formula  symmetry  case  experiment  theory  remark  result
ordered SnS1.75Se0.25  R3m  neutral Sn monovacancy (V_{Sn}) (next to 6 S), periodic cell with 24 atoms  -  PBEsol  -  calculated maximum bandgap in the neighbourhood of the Fermi energy 0.370 eV; calculated HOMO-LUMO gap 0.370 eV
ZnLi2Ge  F-43m  -  volume 14.28 Å³/atom (diffraction)  MACE-MPA-0 (machine-learned potential)  -  atomic volume 14.6 Å³/atom
ordered Mg0.2Cd0.8Se0.4Te0.6(100) surface  I-4m2  4.5 Å thick layer  -  PBEsol  -  electron affinity 3.56 eV
Pb2STe  R-3m  (11-20) surface, 8.7 Å film  -  r²SCAN  -  ionization potential (IP) 4.84 eV
SrCl2  Pnnm  -  SrCl2 (Fm-3m): formation enthalpy -828.4 kJ/mol, or -2.862 eV/atom (298 K)  r2SCAN+D3(BJ)  doubtful: it includes the strain energy of another functional's geometry  heat of formation -2.84 eV atom⁻¹
Hf4CN3  Cmmm  Zr substituting for Hf (next to 2 C and 4 N), 25% Zr  -  LDA  -  DOS within ~0.4 eV of EF 0.267 states/eV per atom
Sn2AuCu2Ag  I4mm  -  -  PET-MAD-S 1.6 (machine-learned potential)  -  minimum optical phonon frequency ω_min at the Γ point (imaginary modes negative) 43.17 cm^-1
rock-salt CdS  Fm-3m  neutral Li interstitial, 32-atom cell  -  PBEsol  -  maximum host-atom displacement Δr_max 0.265 Å